Simulation summary

zinc-blende beryllium telluride, +1% uniaxial strain along [001]
functional: SCAN
volume: 22.5 Å³ per atom

SrSe₂ (C2/c)
functional: PBEsol+D3
volume: 27.4 Å³ per atom

zirconium disilicide (Cmcm)
functional: DFT-PBEsol
resistivity at 300 K: 15.7 μΩ cm
expt.: resistivity 35 μΩ cm (295 K)

CaMgZn (I4mm)
functional: DFT-PBEsol
resistivity times mean free path, ρλ (in the basal plane): 12.93 10⁻¹⁶ Ω m²
resistivity times mean free path, ρλ (along c): 11.30 10⁻¹⁶ Ω m²

Cu₄PtIrMg₂ (I4/mmm)
functional: DFT (LDA)
calculated band gap: 0.00 eV

ordered CsK₀.₅Rb₀.₅Se (P-4m2)
functional: HISS
calculated band gap: 2.93 eV

thortveitite-type indium germanate (C2/m), +1.5% biaxial strain in the (001) plane
functional: r2SCAN0
calculated band gap: 4.87 eV
expt.: unstrained In2Ge2O7 (C2/m): band gap 4.43 eV

CdZnTe2 (P3m1)
functional: rVV10
lowest optical phonon at the zone centre (negative if imaginary): -25.17 cm⁻¹

CdI2-type silicon disulfide, +2.25% uniaxial strain along [11-20]
functional: PET-OMAD-S+D3(BJ) (machine-learned potential)
volume: 17.0 Å³ per atom
expt.: unstrained SiS2 (I-42d): volume 21.34 Å³/atom (diffraction)

copper(I) nitrate (R-3c)
functional: DFT-r2SCAN
hole mass (harmonic mean over directions): 2.109 m_e

In₅N₂AsSb₂ (Cm)
functional: DFT-PBEsol
lowest optical phonon at the zone centre (negative if imaginary): 35.52 cm⁻¹

CdSiS₃ (R-3)
functional: DFT-r2SCAN
highest zone-centre vibration of the computed cell: 448.7 cm⁻¹

CaBa₂Se₃ (P-3m1), on the lattice of Ba2CaS3
functional: N12
calculated smallest direct gap: 2.007 eV

sodium lutetium sulfide (R-3m)
functional: DFT-HSE06
calculated band gap: 3.27 eV

In2Al2PSb2As (C2), on the lattice of Ga2Al2PSb2As
functional: PET-OMAD-S (machine-learned potential)
remark: without LO-TO splitting
top optical phonon: 454 cm⁻¹

Bi₂Mg₂Sr (I4/mmm)
functional: QSGW
calculated smallest direct gap: 0.672 eV

Sn₃MgS₂Se₂ (R3m)
functional: HSEsol
calculated band gap: 0.00 eV

Ag2Tl (Cm)
functional: DFT-r2SCAN
density of states within about 0.2 eV of the Fermi level: 0.382 states/eV per atom

TaScSr₂O₆ (P4/mmm)
functional: DFT-PBEsol
remark: without LO-TO splitting
top optical phonon: 846 cm⁻¹

ScSeCl (F-43m)
functional: DFT-r2SCAN
hole mass (harmonic mean over directions): 0.553 m_e
median energy of the optical transitions: 4.185 eV

ordered Cd₀.₅Hg₀.₅Se₀.₂₅Te₀.₇₅ (P3m1)
functional: Stillinger-Weber (force field)
bulk modulus: 45 GPa

Ti4Pt4Pb3Si (Pmm2)
functional: DFT-PBEsol
volume: 19.4 Å³ per atom

RbKTe (P4/nmm)
functional: DFT-r2SCAN
calculated band gap: 2.34 eV

indium bismuthide (P4/nmm), +2.4% biaxial strain in the (001) plane
functional: r2SCAN-L
remark: doubtful
energy relative to the unstrained cell: 8.264 meV/atom